r²SCAN predicts that BaPdBi2 [Cmcm] has a formation energy of -0.76 eV/atom.

r²SCAN predicts that Ruddlesden-Popper K3Zn2F7 has an onset of strong absorption (10 per μm) of 7.002 eV, a reflectance at 589 nm of 3.598 %, a refractive index at 589 nm of 1.468, an extinction coefficient at 589 nm of 0.000, a refractive index at 193 nm of 1.676 and an extinction coefficient at 193 nm of 0.013.

r²SCAN gives Hg2Cd4S2Te3Se [Cm] a mean distance from the Cd site to its 4 nearest neighbours of 2.701 Å.

HSEsol predicts that Y3PtAg2 [P4/mmm] has a density of states within about 0.2 eV of the Fermi level of 0.552 states/eV per atom.

r²SCAN+D3(BJ) predicts that C2N4O4Se3 [C2/c] has a density of 3.051 g/cm³, a mean distance to the nearest neighbour of 1.442 Å, a lattice constant a of 13.98 Å, a lattice constant b of 8.681 Å, a lattice constant c of 8.623 Å and a β of the conventional cell of 127.6 °.

GGA-PBEsol gives B2Al5As4P3 [R3m] a formation energy of -0.21 eV/atom.

optB88-vdW predicts that CaPbTl2Se2Br2 [R3m] has an electron effective mass of 0.55 m_e.

SevenNet-l3i5 (machine-learned potential) gives AgCu2ZrSe4 [I-42m] a formation energy of -0.47 eV/atom.

AM05 gives titanite-type CaGe2O5 [C2/c] a calculated smallest direct gap of 2.658 eV.

PET-MAD-S 1.6 (machine-learned potential) predicts that zinc-blende titanium(IV) carbide has a shear modulus (Hill average) of 43.79 GPa, a Young's modulus (Hill average) of 120.5 GPa, an energy relative to the rocksalt structure of 700.3 meV/atom, a Poisson's ratio (Hill average) of 0.376, a longitudinal speed of sound in a polycrystal of 7.616 km/s and a transverse speed of sound in a polycrystal of 3.399 km/s. When TiC (Fm-3m) is measured, the Young's modulus is 450 GPa (refractory fibre), the Poisson's ratio is 0.19 (ceramic, 298 K, hot-pressed, pulse echo overlap), the longitudinal speed of sound is 10.03 km/s (298 K) and the transverse speed of sound is 6.1 km/s (ceramic, 96% dense, pulse-echo ultrasonic). When TiC (face centered cubic, Fm-3m) is measured, the shear modulus is 186 GPa.

PBE0 gives downeyite (selenious anhydride) (uniaxial strain ε = -1.2% along [100]) an onset of strong absorption (10 per μm) of 6.165 eV, a reflectance at 589 nm of 10.36 %, a refractive index at 589 nm of 1.950, an extinction coefficient at 589 nm of 0.000, a refractive index at 193 nm of 2.907 and an extinction coefficient at 193 nm of 0.427. In the lab, unstrained SeO2 (P42/mbc) shows a refractive index of 1.76 (at 589 nm).

r²SCAN gives Nb5W4 [I4/mmm] (-1.5% biaxial strain in the (001) plane) a volume of 16.7 Å³/atom.

r²SCAN predicts that Ti5Al [Cmmm] (ε_biax = -0.8% in the (001) plane) has a lattice constant a of 4.036 Å, a lattice constant b of 12.17 Å, a lattice constant c of 4.090 Å, a density of 4.403 g/cm³, a mean distance to the nearest neighbour of 2.851 Å and a shortest distance from Ti to its first shell of neighbours of 2.847 Å.

HISS gives MgAg2Zn [P4/mmm] (remark: doubtful) a mean Fermi velocity of 12.99 10⁵ m/s.

N12 predicts that CoNi3Ag2 [P3m1] (remark: doubtful: it includes the strain energy of another functional's geometry) has a formation energy of 0.19 eV/atom.

MACE-MPA-0 (machine-learned potential) gives TiPdGe [Pnma] (uniaxially strained by +1% along [001], zero transverse strain) an energy relative to the unstrained cell of 1.219 meV/atom and a uniaxial stress, positive in tension of 2.431 GPa.

SG4 gives Ga4TiO8 [C2/m] (+4.5% shear strain between [001] and [010]) an energy relative to the unstrained cell of 5.486 meV/atom and a shear stress of 3.457 GPa.

HSE gives NiPd2CuSn4 [C2/m] (uniaxial strain ε = +1.2% along [001]) a volume of 19.0 Å³/atom.

HSEsol+SOC gives CaSiCl6 [Fm-3m] an electron effective mass of 0.44 m_e.

SG4 gives Hf3Ge2 [P4/mbm] (-1.2% biaxial strain in the (001) plane) a calculated band gap of 0.00 eV. Measurements on unstrained Hf3Ge2 (P4/mbm) find a band gap of 0 eV (metallic, no gap).

rVV10 gives C6H8N2O2 [P21/c] (pressurized to 8 GPa) a hole mass (harmonic mean over directions) of 1.883 m_e.

revM11 gives C4H6N2S2Sn [Pmmn] (pressurized to 1 GPa) a calculated smallest direct gap of 10.34 eV.

LAK predicts that TaNbV2Cr2 [Imm2] has a density of states within about 0.2 eV of the Fermi level of 0.431 states/eV per atom.

DFT-LDA predicts that PdIn [Pm-3m] (+3.6% biaxial strain in the (110) plane) has a reflectance at 589 nm of 53.60 %, a refractive index at 589 nm of 1.937, an extinction coefficient at 589 nm of 2.842, a refractive index at 193 nm of 1.275 and an extinction coefficient at 193 nm of 2.141.

PET-OMat-S (machine-learned potential) predicts that Pt2Tl3 [P-3m1] has a volume of 23.0 Å³/atom.

HSE predicts that AuRhO2 [R-3m] has an onset of strong absorption (10 per μm) of 2.597 eV, a reflectance at 589 nm of 26.90 %, a refractive index at 589 nm of 3.155, an extinction coefficient at 589 nm of 0.000 and an extinction coefficient at 193 nm of 1.760.

HSE gives Nb4Ni3 [P6/mmm] a lowest optical phonon at the zone centre (negative if imaginary) of 111.5 cm⁻¹.

LAK gives Ti2W2Co2NiPt [Cmmm] a density of states within about 0.2 eV of the Fermi level of 0.849 states/eV per atom.

r²SCANh gives SbNO [I212121] (uniaxial strain ε = -3% along [001]) a calculated smallest direct gap of 2.755 eV.

r²SCAN gives RuWO5 [C2/c] a magnetic moment of 0.06 μB/atom.

r²SCAN predicts that PtGe2SeTe2 [Imm2] has a volume of 25.4 Å³/atom.

GGA-PBEsol predicts that Sc5CoGa4 [P4/mmm] (ε_biax = -1% in the (001) plane) has a magnetic moment of 0.06 μB/atom.